[GGA-PBEsol] Fe4IrPdGe2 (iron iridium palladium germanide) [P-4m2]: ρ_calc = 11.01 g/cm^3, avg. NN distance rNN = 2.545 Å, lattice parameter a = 3.892 Å, c = 6.647 Å, average nearest-neighbor distance at the 8-coordinate Pd site = 2.573 Å
[GGA-PBEsol] In3S4 (indium sulfide) [P-43m]: compression modulus = 28 GPa
[GGA-PBEsol] cadmium telluride [R3m]: compression modulus = 41 GPa; vs experiment: CdTe (phase not stated): bulk modulus 44.5 GPa (4 K, adiabatic)
[HSE] Cd2GeSiN4 [I-42m]: calculated band gap = 1.68 eV
[GGA-PBEsol] intermetallic MoIr2Co [Cmcm], (001)-plane biaxial strain: +0.75%: average volume per atom = 13.4 Å3/atom
[BEEF-vdW] intermetallic Pd2In3 [P-3m1]: formation energy = -0.42 eV per atom; vs experiment: formation enthalpy -285 kJ/mol (at 300 K, by direct drop calorimetry)
[r²SCAN] Ag4Cd2SiGeS8 [Pm], (001)-plane biaxial strain: +1%: average volume per atom = 22.8 Å3/atom
[MACE-MPA-0 (machine-learned potential)] TaTi2O6 (tantalum titanium oxide) [P-31m], P-31m chemical order, 67% hetero-pairs: average volume per atom = 10.9 Å3/atom
[LDA] intermetallic IrCuAl2 [Cmme], -2.4% strain along the [010] axis, no transverse cell relaxation: calculated band gap = 0.00 eV
[MACE-MPA-0 (machine-learned potential)] intermetallic TaNi7 [P-6m2]: compression modulus = 204 GPa
[EAM (force field)] intermetallic TiFe5 [F-43m]: arithmetic mean of the Voigt and Reuss shear moduli = 82.88 GPa, VRH-averaged elastic modulus E = 215.6 GPa, elastic stiffness c11 = 269.0 GPa, elastic stiffness c12 = 135.5 GPa, elastic stiffness c44 = 95.78 GPa, VRH Poisson's ratio = 0.300
[GGA-PBEsol] CsSnSbBr6 [P312]: compression modulus = 10 GPa
[GGA-PBEsol] U2OsC2 (uranium osmium carbide) [I4/mmm], (001)-plane biaxial strain: +2.4%: perpendicular strain ε⊥ along the (001) normal = -1.218 %
[CHGNet 0.3.0 (machine-learned potential)] Y2S3 [Fddd], +2% biaxial strain in the (001) plane: average volume per atom = 27.1 Å3/atom; vs experiment: unstrained Y2S3 (P21/m): volume 23.57 Å³/atom (293 K, diffraction)
[SOGGA11] WCoPt2 [I4/mmm], spins alternating (110) planes (remark: doubtful: it includes the strain energy of another functional's geometry): E − E(FM start) = -0.88 meV per Co atom
[GGA-PBEsol] Ti4NbCo5 [P4/mmm], at 8 GPa: lattice parameter a = 2.847 Å, c = 15.19 Å, ρ_calc = 7.808 g/cm^3, avg. NN distance rNN = 2.488 Å, minimum distance from Ti to its nearest neighbors = 2.423 Å, distance from Ti to its farthest first-shell neighbor = 2.978 Å